InTi (space group No. 123) by anisotropic Eliashberg theory in PBEsol -> Tc (aniso. Eliashberg) 0.0 K
VNb3Lu4O16 (space group No. 3) by r²SCAN+rVV10 -> atomic volume 11.5 Å^3/atom
CoAl2 (space group Fm-3m) by DFT (r2SCAN) -> crystal density 4.24 g/cm³, energy relative to competing phases 250 meV atom⁻¹, cohesive energy of the solid 4.16 eV/atom, DOS at the Fermi level 0.63 per eV per atom
Zr2Ni2GaSb (space group P-4m2) by r²SCAN+rVV10 -> effective hole mass mh* along the direction of largest mass 0.53 m0, hole DOS mass 0.32 m0, vertical energy spacing from the valence band edge to the next band below 0.90 eV, minimum splitting between the top two valence bands near the VBM 0.80 eV, electron–hole directional contrast 30.3, max(⟨me*⟩, ⟨mh*⟩) 0.70 m0
LiGa2VN4 (space group I-42m) by DFT (PBEsol) -> largest longitudinal piezoelectric stress constant 0.21 C/m2, highest effective piezoelectric coefficient d33 along any direction 1.0 pC/N, peak longitudinal piezo voltage constant g 8.2 mV m/N, orientation-optimized shear piezoelectric coefficient 2.6 pC/N, dh 0.0 pC/N, maximum longitudinal thickness-mode coupling k_t² 0.1 %
Si4CH3Br (space group No. 143) by HSE06+D3 -> net magnetization 0.00 Bohr magnetons per atom
Al3BC3 (space group No. 194) by r²SCAN+rVV10 -> effective hole mass mh* along the direction of largest mass 1.72 m0, vertical energy spacing from the valence band edge to the next band below 0.00 eV, smallest splitting between the lowest and next conduction bands near the conduction band minimum 0.23 eV, minimum splitting between the top two valence bands near the VBM 0.00 eV, limited density-of-states mass mde for electrons 1.41 m0
MgNaF3 (space group No. 140) by DFT (r2SCAN) -> calculated Eg 7.53 eV
BeNaN (space group No. 187) by r²SCAN+rVV10 -> atomic volume 9.9 Å^3/atom
BeZn3Li4N4 (space group No. 215) by hybrid DFT (HSE06) -> enthalpy of formation -0.39 eV/atom
RbSb4F13 (space group I4/m) by HSE06+D3 -> atomic volume 16.5 Å^3/atom [expt.: volume 16.92 Å³/atom (diffraction)]
PrRuRh2B2 (space group P6222) by r²SCAN+rVV10 -> crystal density 9.73 g/cm³, energy relative to competing phases 1 meV atom⁻¹, DOS at the Fermi level 0.31 per eV per atom